DFT results

At the optB88-vdW level, Ti3Pt2CoAl3 in P-62m shows a volume of 15.2 A^3/atom.
According to DFT (r2SCAN), ordered In0.5Ga0.5S in I4/mcm has a volume of 23.0 A^3/atom.
According to rMS-RPBEl, Ca2Al3InO8 in Pm has a volume of 11.7 A^3/atom.
According to r2SCAN+D3(BJ), AuAlS2 in Pccm has a volume of 22.0 A^3/atom.
According to PET-MAD-S 1.6 (machine-learned potential), MgCdSi2P4 in I-4 (under biaxial strain of +1.2% in the (001) plane) has a volume of 21.3 A^3/atom.
According to HISS, AgCo2Al3 in P4/mmm has a volume of 12.8 A^3/atom.
At the hybrid DFT (HSE06) level, phi-AgIn2 (at a pressure of 1 GPa) shows a volume of 22.3 A^3/atom. Experiment gives AgIn2 (I4/mcm) at ambient pressure a volume of 22.17 Å³/atom (diffraction).
At the DFT (r2SCAN) level, NaZrRhSn in F-43m shows a volume of 18.1 A^3/atom.
At the DFT (r2SCAN) level, ScInGaN3 in P3m1 shows a volume of 11.2 A^3/atom.
At the DFT (r2SCAN) level, PdGaO2 in P63/mmc shows a volume of 11.3 A^3/atom.
At the vdW-DF2 level, HfZrPt2Se4Te4 in C2/m shows a volume of 29.4 A^3/atom.
According to DFT (r2SCAN), MgHgZn3S5 in R3m has a volume of 21.4 A^3/atom.